[PET-OMat-S (machine-learned potential)] Ga3AlSc2N6 in P2/m: volume = 10.2 Å³/atom
[MACE-MPA-0 (machine-learned potential)] MgTiO3 (magnesium metatitanate) in P4mm: volume = 13.1 Å³/atom; vs experimental value: MgTiO3 (R-3): volume 10.25 Å³/atom (diffraction)
[HSE06@PBE] α-quartz silicon dioxide in P3_221: calculated smallest direct gap = 8.025 eV; vs experimental value: SiO2 (P42/mnm): optical gap 8.75 eV (single crystal, 290 K, optical absorption threshold)
[DFT (PBE)] rocksalt tin monotelluride in Fm-3m, +0.75% (0001) biaxial strain: energy relative to the unstrained cell = 0.462 meV/atom, mean in-plane stress, positive in tension = 0.381 GPa
[DFT (PBE)] ordered Sn1.5Ge0.5C in P3m1, -2.4% (0001) biaxial strain (remark: doubtful): density of states within about 0.4 eV of the Fermi level = 0.279 states/eV per atom
[HSE06@PBE] Sb2Se3, sheet: electron affinity = 4.13 eV
[PW91] ZnMn in Pm-3m, using the AgZn cell parameters: density of states within about 0.2 eV of the Fermi level = 0.804 states/eV per atom, mean Fermi velocity = 3.698 10⁵ m/s, spin polarisation near the Fermi level = -52.11 %, largest spin moment on one atom = 3.489 μB; vs experimental value: unstrained Mn0.50Zn0.50 (alloy, β1, CsCl type, Pm-3m): ordered moment 3.4 μB (for Mn, canted, total Mn moment, neutron diffraction)
[rev-vdW-DF2] NbTiS4 in P-6m2: density = 3.897 g/cm³, mean distance to the nearest neighbour = 2.457 Å, lattice constant a = 3.326 Å, lattice constant c = 11.97 Å, mean distance from the Ti site to its 6 nearest neighbours = 2.438 Å
[MACE-MPA-0 (machine-learned potential)] fluorite-type lutetium dihydride: volume = 10.5 Å³/atom; vs experimental value: volume 10.62 Å³/atom (diffraction)
[PET-OMAD-S (machine-learned potential)] YTe in P-6m2: formation energy = -1.40 eV/atom
[vdW-DF-C09] PbSi2CGe2 in P3m1, (0001) in-plane biaxial strain of +1.6%, no out-of-plane cell relaxation: density of states within about 0.2 eV of the Fermi level = 0.249 states/eV per atom
[GFN1-xTB (tight binding)] Bi2Te in P4/nmm, under 2 GPa pressure: volume = 26.2 Å³/atom